DFT results

Q: What does PET-OMat-S (machine-learned potential) give for Mn6Pt5Cu (space group Pmmm)?
A: The cell volume per atom is 14.8 Å^3/atom.

Task: estimate the LDA result for NiPtCoMn (space group Pmmm, orthorhombic).
Answer: cell volume per atom 11.5 Å^3/atom

Task: estimate the rigid-ion Morse (force field) result for ZnMgO2 (space group P3m1, trigonal) (under uniaxial strain of +2% in the [0001] direction).
Answer: cell volume per atom 11.9 Å^3/atom

Q: What does CHGNet 0.3.0 (machine-learned potential) give for MgCu2O3 (space group Pmmn) (+3% biaxial strain in the (001) plane)?
A: The cell volume per atom is 10.7 Å^3/atom.
In experiments on unstrained MgCu2O3 (Pmmn), the volume is 9.94 Å³/atom (diffraction).

Task: estimate the PBE result for CoCu5Sn6 (space group R-3).
Answer: cell volume per atom 18.8 Å^3/atom

Q: What does r²SCAN give for MoV2WO10 (space group P-4, tetragonal) (under uniaxial strain of -1% in the [100] direction)?
A: The cell volume per atom is 13.3 Å^3/atom.

Task: estimate the SevenNet-0 (machine-learned potential) result for Ni2Pd3VSiGe2 (space group Pm, monoclinic) ((001) biaxial strain, ε = -2.4%) (remark: doubtful: it relaxed to a cell whose proportions differ from the given one's by over 8%).
Answer: cell volume per atom 13.7 Å^3/atom

Q: What does r²SCAN give for AuNaBr2 (space group R-3m, rhombohedral) (at 1 GPa)?
A: The cell volume per atom is 24.4 Å^3/atom.

Q: What does PET-MAD-S 1.6+D3(BJ) (machine-learned potential) give for BiAlSr2O6 (space group Fm-3m, cubic)?
A: The cell volume per atom is 12.4 Å^3/atom.

Q: What does rev-vdW-DF2 give for Zr2CTe2 (space group I4/mmm)?
A: The cell volume per atom is 26.1 Å^3/atom.

Q: What does PET-OMat-S (machine-learned potential) give for Zn5Pd5Zr2 (space group Cm, monoclinic) ((001) biaxial strain, ε = -0.8%)?
A: The cell volume per atom is 16.3 Å^3/atom.

Q: What does PBE give for AlInSc6N8 (space group Pmmm, orthorhombic) (under uniaxial strain of -1.5% in the [100] direction)?
A: The cell volume per atom is 11.3 Å^3/atom.